Calculated properties

Compound, Space group, System, experiment, Method, Remark, Result
BiVO4, P-4m2, -, -, DFT (PBE), -, mean density of states in a window of roughly ±0.2 eV centred on E_F 0.308 states/eV per atom
RhPtAl2, P4/mmm, -, -, r2SCAN meta-GGA, -, mean density of states in a window of roughly ±0.2 eV centred on E_F 0.383 states/eV per atom; mean Fermi speed 6.151 10⁵ m/s
MgCdZnO3, P-3m1, -2% biaxial strain in the (11-20) plane, -, DFT (PBEsol), -, strain energy 7.985 meV atom⁻¹; mean in-plane stress (negative in compression) -5.769 GPa
Ag2PbO2, C2/c, -1% uniaxial strain along [100], -, DFT (PBE), doubtful, reciprocal of the direction-averaged inverse hole effective mass 1.029 m_0
ordered AlP0.875As0.125, Cm, fixed Ga8P7As cell, -, HSE06@PBE, -, calculated min. direct gap 1.262 eV
AsNb, I41md, -, -, DFT (PBE), -, min. optical phonon freq. at Γ (imag. as negative) 142.6 1/cm
AuBa2S4Sb, Pmmm, at p = 1.5 GPa, -, DFT (PBEsol), doubtful, cell length b 5.475 angstrom; lattice constant c 9.403 angstrom; longest Ba–neighbour distance in the first coordination sphere 3.248 angstrom
CSi7, Amm2, (100) in-plane biaxial strain of +2.4%, -, MACE-MPA-0 (machine-learned potential), -, volume per atom 18.3 Å³/atom
NbP, P63mc, -, -, PET-OMAD-S (machine-learned potential), -, volume per atom 18.8 Å³/atom
cubic GaLaO3, -, -, -, MACE-MPA-0 (machine-learned potential), without LO-TO splitting, top zone-centre optical mode 611 1/cm
NbRu, P4/mmm, "+1% [110] uniaxial strain, lateral dimensions fixed", -, r2SCAN meta-GGA, -, calculated band gap 0.00 eV
NiSiV, F-43m, (111) in-plane biaxial strain of +1.5%, -, DFT (PBE), -, net spin moment 0.30 μB/atom
calcite-type CCdO3, -, (10-10) in-plane biaxial strain of +0.75%, -, PET-OMAD-S (machine-learned potential), -, strain energy 0.493 meV atom⁻¹; mean in-plane stress (negative in compression) 0.941 GPa
CdS2Se2Zn3, P3m1, -, -, PET-OMAD-S (machine-learned potential), -, volume per atom 22.1 Å³/atom
HfN6W5, P-31m, -, -, PET-OMat-S (machine-learned potential), -, E_form -0.48 eV atom⁻¹
GaIn3Se2Te2, C2, uniaxial strain ∥ [001]: -2.4%, -, HSE06 hybrid DFT, -, calculated min. direct gap 0.792 eV
beta-Si3N4, P63/m, at 16 GPa, "Si3N4 (β (hP14), P63/m) at ambient pressure: a = 7.608, c = 2.911 Å; Si3N4 (β, P63/m) at ambient pressure: density = 3200 kg/m³", DFT (PBEsol), -, cell parameter a 7.472 angstrom; lattice constant c 2.859 angstrom; volumetric mass density 3.370 g/cm^3; nearest-neighbor distance averaged over all atoms 1.704 angstrom; shortest Si nearest-neighbour distance 1.701 angstrom; longest Si–neighbour distance in the first coordination sphere 1.711 angstrom
hcp Co, P63/mmc, -, saturation moment per atom = 1.72 μB (extrapolated to 0 K), PW91, -, net spin moment 1.54 μB/atom
S2SrZn, R-3m, -, -, DFT (PBE), -, E_form -1.21 eV atom⁻¹
2H-AsGa, -, "-2.4% [1-100] uniaxial strain, lateral dimensions fixed", -, SevenNet-0 (machine-learned potential), -, min. optical phonon freq. at Γ (imag. as negative) 64.56 1/cm
InLi2Pd, F-43m, uniaxial strain ∥ [111]: -2%, -, PET-OMat-S (machine-learned potential), -, strain energy 1.805 meV atom⁻¹; stress along the uniaxial loading direction (positive for tension) -1.825 GPa
KMn4O8, C2/m, -, -, r2SCAN meta-GGA, -, net spin moment 1.00 μB/atom
Ba2O6SnZr, Fm-3m, (001) in-plane biaxial strain of -1%, -, DFT (PBE), -, volumetric mass density 6.555 g/cm^3; nearest-neighbor distance averaged over all atoms 2.260 angstrom; shortest Zr nearest-neighbour distance 2.089 angstrom; longest Zr–neighbour distance in the first coordination sphere 2.119 angstrom; strain perpendicular to the (001) plane 0.649 %
half-Heusler TiPtGe, F-43m, +1% biaxial strain in the (111) plane, -, PET-MAD-S 1.6 (machine-learned potential), -, volume per atom 17.8 Å³/atom
BrPZn2, -, "two-dimensional crystal, +1.5% uniaxial strain along the shortest lattice vector, other dimensions fixed", -, PBEsol+D3, doubtful, IP 4.39 eV
Mg2Si, Fm-3m, -, bulk modulus = 55 GPa, DFT (PBEsol), -, compression modulus 56 GPa
rocksalt InN, Fm-3m, -, -, GFN1-xTB (tight binding), -, Voigt–Reuss–Hill shear modulus 73.59 GPa; Hill Young's modulus E_H 185.1 GPa; E − E_WZ 126.1 meV atom⁻¹; ν (Hill average) 0.257; polycrystalline longitudinal elastic wave velocity v_l 5.492 km/s; polycrystalline shear wave velocity 3.140 km/s
1T-FeI2, -, -, "ordered moment = 3.7 μB (CdI2 type, for Fe)", r2SCAN+rVV10, -, mean density of states in a window of roughly ±0.4 eV centred on E_F 0.754 states/eV per atom; largest on-site spin moment 3.505 μ_B
FeB-type SiTi, Pnma, -, -, r2SCAN meta-GGA, -, volume per atom 14.8 Å³/atom
Ag2BaO7V2, I4/mmm, -, -, r2SCAN meta-GGA, -, net spin moment 0.00 μB/atom
ordered In0.5Ga0.5Se, I222, -, -, DFT (PBE), doubtful: the gap is so narrow that the bands may be crossed or inverted, calculated min. direct gap 0.033 eV
CdSnSb2, R3m, "-4.5% biaxial strain in the (0001) plane, other dimensions held", -, DFT (PBEsol), -, nearest-neighbor distance averaged over all atoms 2.698 angstrom; shortest Sb nearest-neighbour distance 2.647 angstrom; longest Sb–neighbour distance in the first coordination sphere 2.824 angstrom